Simulation summary

Within MACE-MPA-0 (machine-learned potential), rhombohedral Y5Lu3Sb8 in R-3m, #166 is found to have a lowest optical phonon at the zone centre (negative if imaginary) of 52.11 cm⁻¹.

Within DFT-PBEsol, tetragonal Mn6C2O in P4_2/mnm, #136 is found to have a volume of 9.8 Å³/atom.

Within DFT-PBEsol, Pd4Ag5 in Immm (+3% biaxial strain in the (100) plane) is found to have a volume of 16.2 Å³/atom.

Within DFT-PBEsol, triclinic Tl2GeSe3 in P-1, #2 is found to have an electron effective mass of 0.31 m_e.

zinc-blende indium phosphide in F-43m, #216 ([001], [110] shear strain component = +6.75%) was studied in DFT-r2SCAN, where its electron effective mass equals 0.07 m_e. As measured, unstrained InP (zincblende, F-43m) has an electron mass of 0.08 m_e (298 K).

MgHF in Ima2 was studied in RPA@r2SCAN, where its formation energy equals -2.04 eV/atom.

In7GaSe5S3 in P3m1 (at 4.5 GPa) was studied in r2SCANh, where its calculated band gap equals 1.43 eV.

stannite Cu2CdGeSe4 in I-42m (-2.4% uniaxial strain along [110]) was studied in DFT-r2SCAN, where its lattice constant a equals 5.708 Å, its lattice constant c equals 11.26 Å, its density equals 5.685 g/cm³, its mean distance to the nearest neighbour equals 2.432 Å, its shortest distance from Cu to its first shell of neighbours equals 2.403 Å and its longest distance from Cu to its first shell of neighbours equals 2.405 Å. In the lab, unstrained Cu2CdGeSe4 (tetragonal stannite, I-42m) shows a = 5.748, c = 11.053 Å (diffraction). In the lab, unstrained Cu2CdGeSe4 (α, stannite type, I-42m) shows a density of 5.45 g/cm³.

monoclinic CoCrRhSe4 in Cm, #8 (magnetic ordering: UUD) was studied in DFT-r2SCAN, where its magnetic moment equals 0.29 μB/atom.

Within DFT-PBEsol, ZrNi7 in P-6m2 is found to have a density of states within about 0.2 eV of the Fermi level of 1.587 states/eV per atom, a spin polarisation near the Fermi level of -36.52 % and a largest spin moment on one atom of 0.239 μB.

Within DFT-PBEsol, BaAl2SnO6 in P4/mmm (at 4 GPa) is found to have a volume of 10.4 Å³/atom.

Within DFT-r2SCAN, trigonal V3CoNi2Si3 in P3m1, #156 is found to have a volume of 13.4 Å³/atom.

orthorhombic Co5Ni3Pt2 in Amm2, #38 ([010], [001] shear strain component = +4.5%) was studied in DFT-PBEsol, where its calculated band gap equals 0.00 eV.

Within DFT-HSE06, orthorhombic ordered In0.8Al0.2P0.6As0.4 in Imm2, #44 (constrained to the Ga4AlP3As2 lattice) is found to have a calculated band gap of 1.47 eV.

trigonal Cu4In3Sn2Sb in P3m1, #156 was studied in DFT-PBEsol, where its density of states within about 0.2 eV of the Fermi level equals 0.349 states/eV per atom.

Within DFT-r2SCAN, orthorhombic YHfPt6 in Amm2, #38 is found to have a density of states within about 0.4 eV of the Fermi level of 0.462 states/eV per atom and an energy relative to the P4/mmm order of 3.643 meV/atom.

Within DFT-r2SCAN, tetragonal SrRh2Si2 in I4/mmm, #139 is found to have an elastic constant C33 of 84.48 GPa, an elastic constant C44 of 77.74 GPa, a highest zone-centre vibration of the computed cell of 361.4 cm⁻¹, a Poisson's ratio (Hill average) of 0.191, a longitudinal speed of sound in a polycrystal of 5.386 km/s and a transverse speed of sound in a polycrystal of 3.330 km/s.

Co7CuN2 in P4/mmm was studied in LAK, where its density of states within about 0.2 eV of the Fermi level equals 0.551 states/eV per atom, its spin polarisation near the Fermi level equals -82.97 % and its largest spin moment on one atom equals 2.067 μB.

Within N12, trigonal BaWPO6 in P312, #149 is found to have a formation energy of -2.26 eV/atom.

Within DFT-HSE06, tetragonal Sc4Hf2TlIn in P4/mmm, #123 (+1.5% biaxial strain parallel to (001), zero out-of-plane strain) is found to have a density of states within about 0.4 eV of the Fermi level of 0.796 states/eV per atom, an energy relative to the unstrained cell of 5.204 meV/atom and a mean in-plane stress, positive in tension of 2.301 GPa.

Within DFT-PBEsol, tetragonal ordered Sn0.5Ge0.0625Si0.4375 in P-4, #81 is found to have a volume of 26.8 Å³/atom.

Within DFT-PBEsol, In2Ga3P4As in Cm (-1% uniaxial strain along [100]) is found to have an energy relative to the unstrained cell of 0.932 meV/atom and a uniaxial stress, positive in tension of -1.251 GPa.

Within TPSS, tetragonal Pb2TiRuO6 in P4/mmm, #123 (remark: doubtful: it includes the strain energy of another functional's geometry) is found to have a formation energy of -1.70 eV/atom.

cubic Sc3Al in Pm-3m, #221 (constrained to the Sc3Sn lattice) was studied in DFT-HSE06, where its elastic constant C44 equals 46.82 GPa, its Poisson's ratio (Hill average) equals 0.222, its longitudinal speed of sound in a polycrystal equals 6.050 km/s, its transverse speed of sound in a polycrystal equals 3.616 km/s and its elastic Debye temperature equals 418.3 K.

Within DFT-HSE06, orthorhombic Ga2TaSbO8 in Cmmm, #65 (pressurized to 6 GPa) is found to have a calculated smallest direct gap of 3.629 eV.

Within MS1, orthorhombic TiSiC2 in Pmc2_1, #26 is found to have a hole mass (harmonic mean over directions) of 0.537 m_e.

Within PET-OMAD-S (machine-learned potential), rhombohedral InPbSb in R3m, #160 is found to have a formation energy of 0.03 eV/atom.

Within PBEsol+DMFT, Y3PdZn2 in P4/mmm is found to have a largest lasting moment of a d shell in the paramagnet of 0.007 μB, a largest instantaneous moment of a d shell of 0.742 μB and a mass enhancement of the quasiparticles of 1.001.

cubic krypton in Fm-3m, #225 (pressurized to 6 GPa) was studied in DFT (LDA), where its calculated smallest direct gap equals 7.339 eV. Experimentally, Kr (solid, Fm-3m) at ambient pressure has a band gap of 11.62 eV (4.2 K, exciton absorption series limit).

tetragonal xenon difluoride in I4/mmm, #139 (pressurized to 8 GPa) was studied in r2SCAN+D3(BJ), where its volume equals 16.3 Å³/atom.

Within SOGGA11, tetragonal ordered CaMgSi0.75Ge0.25 in I4mm, #107 (+1.5% (001) biaxial strain) is found to have an energy relative to the unstrained cell of 2.432 meV/atom and a mean in-plane stress, positive in tension of 1.095 GPa.

Within vdW-DF3-opt1, Ti2TaMoCu2 in P4mm is found to have a formation energy of -0.17 eV/atom.